Calculated properties

1. Pb2FeTaO6 (P4/mmm), on the lattice of Ba2FeTaO6: WC magnetic moment 0.4 μB/atom
2. HfMoN2 (P-6m2, hexagonal), +2.25% shear strain between [11-20] and [0001]: PBE calculated band gap 0.0 eV
3. MnPd (P4/mmm, tetragonal): PBEsol density of states within about 0.4 eV of the Fermi level 0.555 states/eV per atom, largest spin moment on one atom 3.525 μB [experiment: MnPd (CuAuI type, P4/mmm): ordered moment = 4.4 μB (for Mn, 298 K, neutron diffraction)]
4. Dion–Jacobson layered perovskite CsLaNb2O7, +2.25% uniaxial strain along [001], other dimensions held: PBEsol energy relative to the unstrained cell 1.849 meV/atom, uniaxial stress, positive in tension 1.911 GPa
5. AlB3N4 (R3m, rhombohedral): revPBE calculated band gap 3.0 eV
6. ordered TiGe0.5Si1.5 (C222, orthorhombic), +1.8% shear strain between [010] and [001]: r2SCAN mean distance to the nearest neighbour 2.547 Å, shortest distance from Ti to its first shell of neighbours 2.558 Å, longest distance from Ti to its first shell of neighbours 2.853 Å
7. MnS2 (manganese disulphide) (Pnnm, orthorhombic), +0.75% uniaxial strain along [100]: PBEsol volume 14 Å³/atom [experiment: unstrained MnS2 (Pa-3): volume = 18.76 Å³/atom (diffraction)]
8. α-cobalt metal (P63/mmc, hexagonal), +1% biaxial strain in the (0001) plane: PBEsol strain normal to the (0001) plane -0.551 %